{"formula": "RbLuO2", "sg": "R-3m", "xc": "PBE", "average volume per atom [Å^3/atom]": 16.8, "lab value": "volume = 15.98 Å³/atom (diffraction)"}
{"formula": "NbZrCN", "sg": "P4/mmm", "case": "at 12 GPa", "xc": "PBEsol", "average volume per atom [Å^3/atom]": 11.0}
{"formula": "cubic Tm4NiCd", "sg": "F-43m", "xc": "PBE", "average volume per atom [Å^3/atom]": 24.6}
{"formula": "orthorhombic Ga2B2N3Sb", "sg": "Pmm2", "xc": "rev-vdW-DF2", "remark": "doubtful", "electronic density of states near the Fermi level (within about 0.2 eV) [states/eV per atom]": 0.072}
{"formula": "monoclinic Au5Cu3Sn8", "sg": "P2/m", "xc": "PBEsol", "average volume per atom [Å^3/atom]": 20.9}
{"formula": "orthorhombic FeCu5Ga3Sn", "sg": "Cmcm", "xc": "PBE", "largest on-site spin moment [μ_B]": 2.800}
{"formula": "GeSiO4", "sg": "P21", "case": "+3% uniaxial strain along [100]", "xc": "PBEsol", "theoretical direct gap Eg,dir [eV]": 4.116}
{"formula": "trigonal PtSnV2Se8", "sg": "P3m1", "xc": "rev-vdW-DF2", "theoretical VBM–CBM gap [eV]": 0.00}
{"formula": "cubic antiperovskite Ca3GeO", "xc": "PBE", "theoretical VBM–CBM gap [eV]": 0.00, "lab value": "Ca3GeO (Imma): band gap = 0.8 eV (powder, diffuse reflectance)"}
{"formula": "tetragonal ZrTiN2", "sg": "P4/mmm", "case": "(100) biaxial strain, ε = +1.5%", "xc": "PBEsol", "electronic density of states near the Fermi level (within about 0.2 eV) [states/eV per atom]": 0.417, "average vF [10⁵ m/s]": 7.266, "energy relative to the unstrained structure [meV atom⁻¹]": 8.175, "direction-averaged in-plane stress σip (positive for tension) [GPa]": 7.919}
{"formula": "rhombohedral Na3H6TaO7", "sg": "R3", "xc": "PBE0", "theoretical VBM–CBM gap [eV]": 6.65}
{"formula": "monoclinic SnGeSiN4", "sg": "Pm", "case": "+5.4% [010]/[001] shear strain", "xc": "PBE+D3(BJ)", "theoretical direct gap Eg,dir [eV]": 1.564}
{"formula": "hexagonal Ni3CuIn2", "sg": "P-6m2", "xc": "MACE-MPA-0 (machine-learned potential)", "remark": "without LO-TO splitting", "top zone-centre optical mode [cm^-1]": 224}
{"formula": "hexagonal Ni2Ge", "sg": "P6_3/mmc", "xc": "PBEsol", "unit cell dimension a [Å]": 3.976, "unit-cell parameter c [Å]": 5.017, "density [g cm⁻³]": 9.188, "mean distance to the closest neighbouring atom [Å]": 2.366, "distance from nickel to the closest atom in its first coordination shell [Å]": 2.296, "largest Ni–ligand distance in the first coordination shell [Å]": 2.616, "lab value": "a = 3.95, c = 5.04 Å (NiAs type, composition may deviate from nominal)"}
{"formula": "monoclinic NaBiTi2O6", "sg": "C2/m", "case": "(100) biaxial strain, ε = +1%", "xc": "r2SCAN", "remark": "doubtful", "directional harmonic mean hole mass ⟨1/mh*⟩⁻¹ [mₑ]": 1.502}
{"formula": "Mg3ZnO4", "sg": "C2/m", "case": "+0.5% biaxial strain in the (001) plane", "xc": "PBE", "theoretical VBM–CBM gap [eV]": 2.98}
{"formula": "HfTi5N6", "sg": "C2/m", "case": "+0.8% uniaxial strain along [100]", "xc": "MACE-MPA-0 (machine-learned potential)", "average volume per atom [Å^3/atom]": 10.0}
{"formula": "TlGaPAs", "sg": "Pmm2", "case": "+1.5% biaxial strain in the (001) plane", "xc": "MACE-MPA-0 (machine-learned potential)", "energy relative to the unstrained structure [meV atom⁻¹]": 1.991, "direction-averaged in-plane stress σip (positive for tension) [GPa]": 0.807}
{"formula": "In2GaSe2S", "case": "two-dimensional structure, -0.75% uniaxial strain along the shortest lattice vector", "xc": "HSE06@PBE", "ionization energy [eV]": 6.48}
{"formula": "Ga3Al3AsP5", "sg": "P1", "case": "at 1 GPa", "xc": "HSE06@PBE", "theoretical VBM–CBM gap [eV]": 2.21}
{"formula": "rocksalt ScSb", "sg": "Fm-3m", "case": "uniaxial strain ∥ [001]: +2%, transverse dimensions constant", "xc": "SevenNet-0 (machine-learned potential)", "energy relative to the unstrained structure [meV atom⁻¹]": 2.923, "uniaxial stress (tension positive) [GPa]": 1.752}
{"formula": "rhombohedral CuCo2O4", "sg": "R3m", "case": "uniaxial strain ∥ [0001]: +3%", "xc": "revPBE", "net magnetization [μ_B/atom]": 0.14}
{"formula": "GeSi3O8", "sg": "C2", "case": "+1% biaxial strain in the (100) plane", "xc": "PET-OMat-S+D3(BJ) (machine-learned potential)", "average volume per atom [Å^3/atom]": 14.2}
{"formula": "tetragonal CdSnO2", "sg": "P4mm", "xc": "mBJ", "theoretical VBM–CBM gap [eV]": 1.48}
{"formula": "monoclinic AlBN2", "sg": "Pm", "case": "(001) biaxial strain, ε = +2.4%", "xc": "HSE06@PBE", "theoretical direct gap Eg,dir [eV]": 4.452}
{"formula": "tetragonal LaPd2Ge2", "sg": "I4/mmm", "case": "uniaxial strain ∥ [100]: +3%", "xc": "PBEsol", "average volume per atom [Å^3/atom]": 19.2}
{"formula": "orthorhombic Ag4Mn2O5", "sg": "Fddd", "xc": "PBE+U", "formation energy per atom [eV per atom]": -0.97}
{"formula": "tetragonal Zn2SSe", "sg": "P-4m2", "xc": "revPBE+D3(BJ)", "polycrystalline shear modulus in the Voigt-Reuss-Hill approximation [GPa]": 28.99, "E_Hill [GPa]": 76.78, "C11 [GPa]": 120.5, "C12 [GPa]": 36.64, "C13 [GPa]": 61.20}
{"formula": "cubic WO3", "sg": "Pm-3m", "case": "(001) biaxial strain, ε = +1%", "xc": "PBE", "theoretical direct gap Eg,dir [eV]": 1.569, "lab value": "unstrained WO3 (P21/c): smallest direct gap = 3.5 eV (direct optical gap, photoelectrochemical)"}
{"formula": "monoclinic Ti3O5", "sg": "C2/m", "xc": "r2SCAN", "remark": "doubtful", "electronic density of states near the Fermi level (within about 0.4 eV) [states/eV per atom]": 0.383}
{"formula": "VNb2CN2", "sg": "P3m1", "case": "on the lattice of VW2CN2", "xc": "LDA", "electronic density of states near the Fermi level (within about 0.2 eV) [states/eV per atom]": 0.453}
{"formula": "monoclinic Sb4Se3Te3", "sg": "C2/m", "case": "at a pressure of 6 GPa", "xc": "PBE+D3(BJ)", "average volume per atom [Å^3/atom]": 26.2}